crystal & symmetry & functional & remark & net magnetization [μB per atom] & experimental value \\
\hline
LiBeGeO3 & P-1 & HSE06 & - & 0.00 & - \\
Ba2FeRuO6 & R-3m, rhombohedral & r2SCAN+U & - & 0.00 & - \\
SrCuP & P63/mmc, hexagonal & PBEsol & - & 0.00 & - \\
MnCoP & P-62m, hexagonal & PBE & - & 1.01 & MnCoP (Pnma): net moment 1.01 μB/atom (from the magnetisation) \\
KCu2F5 & I4/mmm, tetragonal & r2SCAN & - & 0.00 & - \\
Hf3Nb2Ga3B & P63/mcm, hexagonal & r2SCAN & - & 0.00 & - \\
plumbous sulfate & Cmcm, orthorhombic & r2SCAN+rVV10 & - & 0.00 & - \\
LuSF & P4/nmm, tetragonal & PBE & - & 0.00 & - \\
Sr3BrCl5 & P3m1, trigonal & HSE06 & - & 0.00 & - \\
SnGe4Te5 & I4/mmm & r2SCAN+rVV10 & - & 0.00 & - \\
HfNbTe & P4/nmm, tetragonal & r2SCAN+D4 & - & 0.00 & - \\
PtIn2Br6 & Fm-3m, cubic & r2SCAN+rVV10 & - & 0.00 & - \\
Li10Ge5IrO18 & P2/c, monoclinic & r2SCAN & the magnetic order is undecided & 0.03 & - \\
Sc7BCl12 & R-3, rhombohedral & PBE & - & 0.08 & - \\
SbAsS3 & P21/c, monoclinic & r2SCAN & - & 0.00 & - \\
calcium triphosphide & P-1, triclinic & r2SCAN+rVV10 & - & 0.00 & - \\
Zn2NBr & Pnma, orthorhombic & PBE & - & 0.00 & - \\
ZnTa2N3 & Cm & r2SCAN & - & 0.00 & - \\
PrMn7O12 & Im-3, cubic & r2SCAN & 4f moments left out & 1.40 & - \\
Pr2NiTiO6 & P21/c, monoclinic & r2SCAN & 4f moments left out & 0.00 & - \\
K2TlSb & Fm-3m & r2SCAN+rVV10 & - & 0.00 & - \\
LiPaO3 & R3c, rhombohedral & r2SCAN & - & 0.00 & - \\
Bi2Mn2Se5 & P-3m1, trigonal & r2SCAN+rVV10 & - & 0.00 & - \\
divanadium hydride & P42/mnm, tetragonal & r2SCAN & - & 0.00 & - \\